Calculated properties

When 1T-vanadium(IV) selenide is calculated with AM05 (remark: it relaxed far from the starting structure), the cell volume per atom is 23 Å3/atom.
In the lab, GdFeO3 (Pnma) shows a band gap of 2.18 eV (powder, UV-vis diffuse reflectance). We ran HSE06 hybrid DFT on orthorhombic gadolinium ferrite and found that its calculated smallest valence-to-conduction band separation at the same k-point is 3.64 eV.
In experiments on BaGa4Se7 (Pc), a = 7.625, b = 6.511, c = 14.702 Å (X-ray diffraction, on the paper's own axes). When BGSe (BaGa$_{4}$Se$_{7}$) in Pc is calculated with r2SCAN-L, the cell parameter a is 7.711 angstrom, the lattice parameter b is 6.603 angstrom, the cell length c is 14.896 angstrom and the angle β between lattice vectors a and c is 120.99 deg.
As measured, AgInTe2 (I-42d) has a volume of 33.02 Å³/atom (diffraction). We ran r2SCAN meta-GGA on AgInTe2 in I-42d and found that its cell volume per atom is 34 Å3/atom.
As measured, LiCa3OsO6 (R-3c) has an ordered moment of 2.2 μB (for Os, neutron powder diffraction). We ran DFT (PBE) on LiCa$_{3}$OsO$_{6}$ in R$\bar{3}$c and found that its local spin moment on Os is 1.23 Bohr magnetons.
Experiment gives BaB6 (Pm-3m) a formation enthalpy of -79.6 kcal/mol, or -0.493 eV/atom (298 K). When barium boride (BaB$_{6}$) in Pm$\bar{3}$m is calculated with BLYP, the formation energy from the elements is -0.5 eV atom⁻¹.
As measured, AgBr (Fm-3m) has a C44 of 7.2 GPa (single crystal, 293 K, ultrasonic). When rock-salt silver monobromide in Fm$\bar{3}$m is calculated with BLYP, the stiffness matrix element C33 is 37.9 GPa, the stiffness matrix element C44 is 8.9 GPa and the stiffness matrix element C66 is 8.9 GPa.
When 6H-perovskite Ba$_{3}$ZnSb$_{2}$O$_{9}$ is calculated with r2SCAN meta-GGA, the calculated smallest valence-to-conduction band separation at the same k-point is 3.08 eV.
We ran r2SCAN, Reuss's bound, as under hydrostatic pressure on CsH2PO4 in P21/m and found that its bulk modulus B is 23 GPa.
When anatase titanium(IV) oxide is calculated with BLYP (remark: the highest polar mode's), the TO phonon frequency at Γ is 386 cm^-1.
Measurements on YSi2 (P6/mmm) find a volume of 17.71 Å³/atom (diffraction). We ran HSE06+D3 on yttrium disilicide (YSi$_{2}$) in P6/mmm and found that its cell volume per atom is 18 Å3/atom.
Experiment gives Mg1.75SiH0.5O4 (alloy, hydrous wadsleyite, Imma) a bulk modulus of 153 GPa (single crystal, isothermal, K' fixed at 4, high-pressure X-ray diffraction). When Mg$_{7}$Si$_{4}$O$_{14}$(OH)$_{2}$ in C2 is calculated with revPBE, the bulk modulus B is 118 GPa.